First-principles data

Crystal & Space group & Case & lab value & Functional & Remark & Result \\
\hline
ZnRuSr & P$\bar{6}$m2 & - & - & DFT-PBEsol & without LO-TO splitting & top optical phonon 234 cm-1 \\
AlIn$_2$ScN$_4$ & P2/m & - & - & DFT-r2SCAN & - & hole mass (harmonic mean over directions) 0.467 m_e \\
SrO$_2$ & C2/c & - & - & DFT-HSE06 & - & calculated smallest direct gap 5.420 eV \\
Al$_3$N$_2$As & P3m1 & - & - & DFT-PBEsol & without LO-TO splitting & top optical phonon 684 cm-1 \\
RhMnTe & F$\bar{4}$3m & - & - & DFT-HSE06 & - & bulk modulus 114 GPa \\
AlZrZn2 & Amm2 & - & - & DFT-r2SCAN & - & density of states within about 0.2 eV of the Fermi level 0.510 states/eV per atom; mean Fermi velocity 4.697 10⁵ m/s; Drude plasma energy (mean over directions) 4.668 eV; resistivity times mean free path, ρλ (mean over directions) 12.71 10⁻¹⁶ Ω m² \\
Zn$_6$YSb & P4/mmm & - & - & DFT-r2SCAN & - & density 6.664 g/cm³; mean distance to the nearest neighbour 2.946 Å; lattice constant a 6.143 Å; lattice constant c 3.981 Å; mean distance from the Zn site to its 12 nearest neighbours 2.988 Å \\
Al$_9$Ni$_2$Sr & P6/mmm & - & - & DFT-PBEsol & - & density of states within about 0.4 eV of the Fermi level 0.358 states/eV per atom \\
ZnCdSn2P3As & P1 & +2% biaxial strain in the (001) plane & - & DFT-PBEsol & without LO-TO splitting & top optical phonon 330 cm-1 \\
ZnBeTe$_2$ & Pmn2$_1$ & +1.2% strain applied along the [001] axis & - & DFT-HSE06 & - & calculated band gap 2.72 eV \\
SnGe & Pmma & at 4 GPa & - & DFT-r2SCAN & - & volume 27.0 Å³/atom \\
SnAgTi & P6$_3$/mmc & - & - & DFT-r2SCAN & - & density of states within about 0.2 eV of the Fermi level 0.757 states/eV per atom; Drude plasma energy (mean over directions) 2.564 eV; Drude plasma energy (in the basal plane) 1.688 eV; Drude plasma energy (along c) 3.745 eV; resistivity times mean free path, ρλ (mean over directions) 24.91 10⁻¹⁶ Ω m²; resistivity times mean free path, ρλ (in the basal plane) 53.08 10⁻¹⁶ Ω m² \\
CrZnF$_6$ & R$\bar{3}$ & uniaxial strain ∥ [0001]: +2.4%, transverse dimensions constant & - & MACE-MPA-0 (machine-learned potential) & - & energy relative to the unstrained cell 1.997 meV/atom; uniaxial stress, positive in tension 1.983 GPa \\
Ta$_2$NbC$_2$ & R$\bar{3}$m & - & - & OFR2 & - & energy of formation -0.71 eV/atom \\
TiW4 & P-1 & - & - & LDA (VWN) & - & calculated band gap 0.00 eV \\
Hg$_2$Cd$_4$S$_3$Te$_2$Se & Cm & - & - & HISS & - & hole mass (harmonic mean over directions) 0.285 m_e; energy of mixing from Cd4Hg2S3Te3 and Cd4Hg2S3Se3 in the Cm structure 9.700 meV/atom \\
Zn$_2$HgBeS$_4$ & R3m & -1.5% strain applied along the [1$\bar{1}$00] axis & - & DD-RSH-CAM & - & calculated smallest direct gap 2.411 eV \\
PbClI & P3m1 & on the lattice of CaClI & - & DFT (LDA) & without LO-TO splitting & top optical phonon 192 cm-1 \\
Pb$_2$Ru & I4/mcm & - & - & PET-MAD-S 1.6 (machine-learned potential) & - & volume 22.1 Å³/atom \\
SnLi$_2$Se$_3$ & Imm2 & - & SnLi2Se3 (Cc): volume 25.08 Å³/atom (173 K, diffraction) & B3LYP & - & volume 26.7 Å³/atom \\
SnHf$_3$S$_8$ & P2 & - & - & DFT-r2SCAN & - & energy of formation -1.37 eV/atom \\
HgAg$_3$Ti$_4$ & I4/mmm & - & - & DFT-PBEsol & - & volume 16.7 Å³/atom \\
Li$_2$BeCl$_4$ & I$\bar{4}$2m & - & - & DFT-HSE06 & - & calculated smallest direct gap 7.666 eV; shear modulus (Hill average) 8.28 GPa; Young's modulus (Hill average) 21.60 GPa; elastic constant C11 25.23 GPa; elastic constant C12 11.02 GPa; elastic constant C13 17.06 GPa \\
Li$_2$CsTeBr & I4mm & - & - & r²SCAN-L & doubtful & hole mass (harmonic mean over directions) 1.315 m_e \\